DFT results

Within r2SCAN, LiNbO3-type manganese titanate is found to have a unit-cell parameter a of 5.176 angstrom, a c lattice constant of 13.80 angstrom, a mass density of 4.691 g/cc, an average nearest-neighbor distance ⟨d_NN⟩ of 1.916 angstrom, a shortest Ti–neighbor distance in the first coordination shell of 1.871 angstrom and a maximum distance from Ti to its first-shell neighbors of 1.871 angstrom. Measurements on MnTiO3 (R3c) find a = 5.205, c = 13.7 Å (LiNbO3 structure (MnTiO3 II)) and a density of 4.68 g/cm³ (LiNbO3 structure (MnTiO3-II)).
CoNiGeSi (P2_1, monoclinic) (+3% biaxial strain in the (010) plane) was studied in PBEsol, where its unit-cell parameter a equals 4.647 angstrom, its lattice constant b equals 4.417 angstrom, its c lattice constant equals 4.660 angstrom, its mass density equals 7.581 g/cc, its average nearest-neighbor distance ⟨d_NN⟩ equals 2.326 angstrom and its shortest Si–neighbor distance in the first coordination shell equals 2.303 angstrom.
Within r2SCAN, beta′-AgZn (Pm-3m, cubic) is found to have a unit-cell parameter a of 3.142 angstrom, a mass density of 9.276 g/cc, an average nearest-neighbor distance ⟨d_NN⟩ of 2.721 angstrom, a shortest Ag–neighbor distance in the first coordination shell of 2.721 angstrom and a maximum distance from Ag to its first-shell neighbors of 2.721 angstrom. In the lab, it shows a = 3.162 Å (CsCl type (B2)).
magnesium plumbide (Fm-3m, cubic) was studied in PBE, where its unit-cell parameter a equals 6.913 angstrom, its mass density equals 5.142 g/cc and its average nearest-neighbor distance ⟨d_NN⟩ equals 2.994 angstrom. In the lab, it shows a = 6.836 Å (antifluorite, 298 K) and a density of 5.1 g/cm³ (antifluorite).
MnFeCo2 (P2/m) was studied in PBE, where its unit-cell parameter a equals 2.476 angstrom, its lattice constant b equals 4.014 angstrom, its c lattice constant equals 4.708 angstrom, its mass density equals 8.224 g/cc, its average nearest-neighbor distance ⟨d_NN⟩ equals 2.451 angstrom and its lattice angle β of the conventional cell equals 99.40 deg.
MnVO4 (Imma, orthorhombic) was studied in PBE+U, where its unit-cell parameter a equals 5.849 angstrom, its lattice constant b equals 6.320 angstrom and its c lattice constant equals 7.195 angstrom.
Cd2SSe (P3m1) (+1.5% biaxial strain in the (11-20) plane) was studied in PBEsol, where its unit-cell parameter a equals 4.246 angstrom, its c lattice constant equals 6.986 angstrom, its mass density equals 5.194 g/cc, its average nearest-neighbor distance ⟨d_NN⟩ equals 2.566 angstrom, its shortest S–neighbor distance in the first coordination shell equals 2.542 angstrom and its maximum distance from S to its first-shell neighbors equals 2.568 angstrom.
hexagonal GST-147 was studied in r²SCAN+rVV10, where its unit-cell parameter a equals 4.275 angstrom, its c lattice constant equals 24.10 angstrom, its mass density equals 6.326 g/cc, its average nearest-neighbor distance ⟨d_NN⟩ equals 3.010 angstrom, its shortest Sb–neighbor distance in the first coordination shell equals 2.998 angstrom and its maximum distance from Sb to its first-shell neighbors equals 3.178 angstrom. As measured, it has a = 4.24, c = 23.8 Å (hexagonal layered 12-layer stack, powder X-ray diffraction) and a density of 6.503 g/cm³ (trigonal, calculated from lattice parameters).